Computed values

Nb<sub>5</sub>TaIr<sub>2</sub> (space group P-4m2, No. 115) by TM -> formation energy -0.44 eV/atom
MgSnF<sub>6</sub> (space group Fm-3m, No. 225), external pressure of 8 GPa by LC-ωPBE -> computed smallest direct gap 14.04 eV
TmBi<sub>2</sub>O<sub>4</sub>Br (space group P4/mmm, No. 123), (001) plane strained biaxially by +1.5%, remaining dimensions unchanged by DFT-PBEsol -> net magnetic moment 0.25 μB/atom
rhombohedral Sb, [1-100]–[0001] shear strain: +3.38% by optB88-vdW (remark: without LO-TO splitting) -> highest zone-center phonon frequency 148 cm-1; vs experiment: unstrained Sb (rhombohedral beta-phase (grey arsenic type), R-3m): highest zone-centre phonon = 149.2 cm⁻¹ (Raman spectroscopy)
MgBe<sub>3</sub>Se<sub>4</sub> (space group P-43m, No. 215) by PET-OMAD-S (machine-learned potential) -> transverse speed of sound in a polycrystal 2.957 km/s, elastic Debye temperature 367.1 K
SrH<sub>2</sub>PbO<sub>2</sub>Cl<sub>2</sub> (space group Cm, No. 8) by HSE03 -> bulk modulus 27 GPa
B-type Y<sub>2</sub>O<sub>3</sub>, [100]–[010] shear strain: +2.25% by DFT-PBEsol (remark: without LO-TO splitting) -> highest zone-center phonon frequency 605 cm-1; vs experiment: unstrained Y2O3 (Ia-3): highest zone-centre phonon = 592 cm⁻¹ (powder, Raman)
CaNiF<sub>6</sub> (space group R-3, No. 148), +4.5% strain applied along the [1-100] axis by PET-MAD-S 1.6+D3(BJ) (machine-learned potential) -> volume 13.0 Å³/atom
CaMgPt<sub>2</sub>Al (space group I-4m2, No. 119) by DFT-r2SCAN -> formation energy -0.97 eV/atom
Ti2C (space group Fd-3m) by optB88-vdW -> density of states within about 0.4 eV of the Fermi level 0.550 states/eV per atom
Bi<sub>2</sub>O<sub>2</sub>Se (space group I4/mmm, No. 139) by DFT-PBEsol (remark: doubtful) -> mean lattice thermal conductivity at 300 K 2.684 W/(m K), lattice thermal conductivity across the c axis at 300 K 3.340 W/(m K), lattice thermal conductivity along the c axis at 300 K 1.373 W/(m K), mean lattice thermal conductivity at 300 K with a single isotope of each element 2.705 W/(m K); vs experiment: thermal conductivity = 1 W/(m K) (polycrystal, 295 K, measured total), thermal conductivity = 1.74 W/(m K) (single crystal, in the basal plane, 300 K, frequency-domain thermoreflectance), thermal conductivity = 0.92 W/(m K) (single crystal, along c, 300 K, frequency-domain thermoreflectance)
Zr<sub>4</sub>Ge<sub>2</sub>CN (space group P-3m1, No. 164) by DFT-PBEsol -> lowest optical phonon at the zone centre (negative if imaginary) 80.73 cm⁻¹, resistivity from phonons at 300 K (in the basal plane) 19.85 μΩ cm, resistivity from phonons at 300 K (along c) 39.20 μΩ cm, electron-phonon coupling constant λ 0.505, electrons' mean free path at 300 K 6.015 nm
BaCu<sub>2</sub>Se<sub>2</sub> (space group I4<sub>1</sub>/amd, No. 141) by DFT-HSE06 -> computed smallest direct gap 2.672 eV; vs experiment: BaCu2Se2 (Pnma): band gap = 1.8 eV (powder, 295 K, diffuse reflectance)
WMo<sub>2</sub> (space group P4/mmm, No. 123), at the lattice parameters of TaMo<sub>2</sub> by MS2 -> computed band gap 0.00 eV
ErAuCu<sub>4</sub> (space group F-43m, No. 216), +1.2% equibiaxial strain in (001) by CHGNet 0.3.0 (machine-learned potential) -> energy relative to the unstrained cell 1.353 meV/atom, mean in-plane stress, positive in tension 1.210 GPa
VS<sub>2</sub> (space group R3m, No. 160), -2.4% strain applied along the [1-100] axis by r2SCAN+rVV10 -> density of states within about 0.2 eV of the Fermi level 0.195 states/eV per atom, mean Fermi velocity 1.547 10⁵ m/s, spin polarisation near the Fermi level -68.52 %, largest spin moment on one atom 0.945 μB, energy relative to the unstrained cell 5.342 meV/atom, uniaxial stress, positive in tension -4.049 GPa
KCaBr3 (space group Cmcm), -2.25% biaxial strain in the (001) plane, other dimensions held by DD-r2SCANH -> computed smallest direct gap 7.491 eV
V3Fe (space group Pm-3n), -2.25% biaxial strain in the (001) plane by DFT-HSE06 (remark: without LO-TO splitting) -> highest zone-center phonon frequency 390 cm-1
Pd2AuZn3 (space group P4/mmm), +1.5% biaxial strain in the (001) plane, other dimensions held by DFT-PBEsol -> lowest optical phonon at the zone centre (negative if imaginary) 56.20 cm⁻¹
half-Heusler HfPtGe (space group F-43m, No. 216) by DFT (LDA) -> elastic constant C44 86.24 GPa, Poisson's ratio (Hill average) 0.327, longitudinal speed of sound in a polycrystal 4.464 km/s, transverse speed of sound in a polycrystal 2.262 km/s, elastic Debye temperature 285.3 K
CsRb<sub>2</sub>InBrCl<sub>3</sub> (space group Pm, No. 6) by DFT (LDA) -> computed band gap 3.12 eV
Ti2SSeTe2 (space group P3m1), under biaxial strain of -3.6% in the (0001) plane by DFT-HSE06 -> computed band gap 0.00 eV
Ti3Mo2Ni (space group P4/mmm) by PET-OMat-S (machine-learned potential) -> lowest optical phonon at the zone centre (negative if imaginary) 60.15 cm⁻¹
WC-type NbN (space group P-6m2, No. 187) by DFT-r2SCAN -> density of states within about 0.2 eV of the Fermi level 0.089 states/eV per atom
V5Sn (space group Cmmm) by TM -> density of states within about 0.2 eV of the Fermi level 0.926 states/eV per atom
GaAl3P2Sb2 (space group R3m), +2.4% shear strain between [11-20] and [1-100] by DFT-HSE06 -> computed smallest direct gap 0.436 eV, energy relative to the unstrained cell 1.933 meV/atom, shear stress 1.049 GPa
CoMo<sub>3</sub> (space group Immm, No. 71), uniaxial strain ∥ [001]: +1%, transverse dimensions constant by DFT-r2SCAN -> lowest optical phonon at the zone centre (negative if imaginary) 151.5 cm⁻¹
Sc<sub>2</sub>InGaO<sub>6</sub> (space group P-3m1, No. 164), external pressure of 3 GPa by DFT-r2SCAN -> lowest optical phonon at the zone centre (negative if imaginary) 69.50 cm⁻¹
BaMg<sub>2</sub>AgZn (space group I4mm, No. 107) by DFT-r2SCAN -> volume 26.3 Å³/atom
Nb<sub>2</sub>TiMo (space group Cmm2, No. 35) by HISS -> computed band gap 0.00 eV
CuPtAl<sub>2</sub> (space group Cmmm, No. 65), at the lattice parameters of IrPtAl<sub>2</sub> by DFT-HSE06 -> computed band gap 0.00 eV
rhombohedral Bi2Te3 (space group R-3m) by GFN1-xTB (tight binding) -> volume 30.2 Å³/atom; vs experiment: volume = 33.87 Å³/atom (diffraction)